Simulation summary

With PET-OMat-S (machine-learned potential), we obtain for tetragonal perovskite monostrontium ruthenate (#140) a volume of 12.4 Å³ per atom. In experiments on SrRuO3 (Pnma), the volume is 12.08 Å³/atom (diffraction).